[DFT-PBE] vanadium(IV) oxide(R), +2% uniaxial deformation along [100]: density of states N(E) averaged over approximately E_F ± 0.2 eV = 0.466 states/eV per atom, spin polarization near the Fermi level = 96.96 %, maximum atom-resolved spin moment = 1.175 μB
[PBEsol+D3(BJ)] orthorhombic MgSiN2 (Pna21): theoretical minimum vertical band gap = 4.323 eV; vs expt.: MgSiN2 (Pna21): smallest direct gap 6.35 eV (film, optical transmittance)
[PET-OMat-S (machine-learned potential)] PtNiGeSi (Pm): G_Hill = 57.18 GPa, E_Hill = 151.9 GPa, Poisson's ratio (Voigt–Reuss–Hill average) = 0.328, longitudinal wave velocity of the polycrystalline aggregate = 4.691 km s⁻¹, S-wave velocity of the polycrystalline material = 2.373 km s⁻¹, Debye temperature derived from elastic moduli = 324.9 K
[PBE+D3(BJ)] Al1 B5 N6 (Amm2): V/N = 9.8 Å3/atom